AgCuTa2O6 (R32), +1% [0001] uniaxial strain, lateral dimensions fixed / PBEsol / calculated minimum direct band gap: 0.766 eV
rock-salt silver(I) bromide (Fm-3m) / LDA / calculated minimum direct band gap: 2.234 eV [measured: AgBr (phase not stated): smallest direct gap 4.44 eV (4.2 K, exciton peak plus binding energy, optical absorption)]
hafnium dioxide (HfO2) (P-3m1), strained +3.6% in shear between [11-20] and [0001] / HSE06@PBE / calculated minimum direct band gap: 6.708 eV [measured: unstrained HfO2 (monoclinic, P21/c): smallest direct gap 5.61 eV (powder, 300 K, diffuse reflectance)]
SnPbSSe (Pm), ε_[010] = -2.25%, uniaxial / rev-vdW-DF2 / calculated minimum direct band gap: 0.839 eV
gallium(III) phosphide (GaP), constrained to the AlP lattice / GW (G0W0 from PBE) / calculated minimum direct band gap: 2.785 eV [measured: unstrained GaP (zincblende, F-43m): smallest direct gap 2.78 eV (300 K, at zone centre)]
2H-copper indium oxide (P63/mmc), strained +2.4% in shear between [11-20] and [0001] / vdW-DF-cx / calculated minimum direct band gap: 0.569 eV
WMoS2Se2 (P-3m1), +1% [1-100] uniaxial strain, lateral dimensions fixed / GFN1-xTB (tight binding) (remark: doubtful: it relaxed to a cell whose proportions differ from the given one's by over 8%) / calculated minimum direct band gap: 1.172 eV [measured: WMoS2Se2 (alloy, P63/mmc): optical gap 1.74 eV (nanostructure, UV-Vis absorbance)]
Ba2SrTi3O9 (P3m1), +1.5% biaxial strain in (001), no Poisson relaxation / PBE (remark: doubtful: the cells may differ in a second way, such as a distortion that only some of them made, so their differences needn't come from the stated change) / calculated minimum direct band gap: 2.679 eV
In3P2As (P3m1) / r2SCAN / calculated minimum direct band gap: 0.672 eV
tetragonal zirconium oxide / PBEsol / calculated minimum direct band gap: 4.095 eV [measured: ZrO2 (tetragonal, P42/nmc): smallest direct gap 5.87 eV (film, nanostructure, 5 nm layers in Al2O3 nanolaminate, Al2O3 absorption subtracted, optical transmission and reflection)]
CaNS3 (R-3), constrained to the CaNSe3 lattice / PBE+D3(BJ) (remark: doubtful: the gap is so narrow that the bands may be crossed or inverted) / calculated minimum direct band gap: 0.339 eV
InGaPAs (P-4m2), (001) biaxial strain, ε = -0.75% / LAK / calculated minimum direct band gap: 1.037 eV
rhombohedral aluminium carbide, (0001) biaxial strain, ε = +3% / HSE06 / calculated minimum direct band gap: 2.811 eV
Hf2S3O (P21), (001) biaxial strain, ε = +2.4% / PBEsol / calculated minimum direct band gap: 1.565 eV
lanthanum lutetium oxide (LaLuO3) (P3m1), (0001) biaxial strain, ε = +0.75% / HSE06@PBE / calculated minimum direct band gap: 6.410 eV [measured: LaLuO3 (Pnma): optical gap 5.6 eV (at an unstated temperature, on a single crystal)]
Pb2Sn4S3Se3 (Pm), -1% uniaxial strain along [001] / HSE06@PBE (remark: doubtful: the step to a band edge, which was taken from another method's bands, may not hold here) / calculated minimum direct band gap: 0.394 eV